Calculated properties

Q: What does r2SCAN give for TiCrMnC in #129?
A: The formation energy is -0.47 eV per atom.

Task: estimate the r²SCAN+U result for Ni$_{3}$GeO$_{5}$ in #2.
Answer: formation energy -1.47 eV per atom

Q: What does r2SCAN give for Ba$_{2}$NiAs$_{2}$ in #55?
A: The formation energy is -0.96 eV per atom.

In the lab, LaH2 (Fm-3m) shows a formation enthalpy of -208 kJ/mol (roughly).
Q: What does r2SCAN give for fluorite-type lanthanum dihydride?
A: The formation energy is -0.74 eV per atom.

Task: estimate the r2SCAN result for CaAlO$_{2}$ in #1.
Answer: formation energy -2.96 eV per atom

Task: estimate the r2SCAN result for LaY$_{2}$H$_{6}$ in #123.
Answer: formation energy -0.77 eV per atom

Q: What does r²SCAN+rVV10 give for CuMgCrTe3 in P-6c2?
A: The formation energy is -0.46 eV per atom.

Task: estimate the r2SCAN result for Ru$_{2}$Cu$_{3}$ in #12.
Answer: formation energy 0.03 eV per atom

Q: What does r2SCAN give for In3Al2N5 in P21?
A: The formation energy is -0.69 eV per atom.

Q: What does r²SCAN+U give for Cd$_{3}$Fe$_{9}$O$_{16}$ in #9?
A: The formation energy is -1.59 eV per atom.

Task: estimate the r²SCAN+U result for ZnCo3Fe7GeO16 in Cm.
Answer: formation energy -1.63 eV per atom

Task: estimate the r²SCAN+U result for Cr(OH)Cl$_{2}$·H$_{2}$O in #80.
Answer: formation energy -1.30 eV per atom

Task: estimate the r²SCAN+U+rVV10 result for SnVO$_{2}$ in #7.
Answer: formation energy -1.90 eV per atom

Task: estimate the r²SCAN+rVV10 result for As$_{2}$TeS$_{2}$ in #2.
Answer: formation energy -0.08 eV per atom

Q: What does r2SCAN give for KLiO2 in Cmc21?
A: The formation energy is -1.31 eV per atom.

Task: estimate the r2SCAN result for Y$_{2}$MgO$_{4}$ in #123.
Answer: formation energy -3.29 eV per atom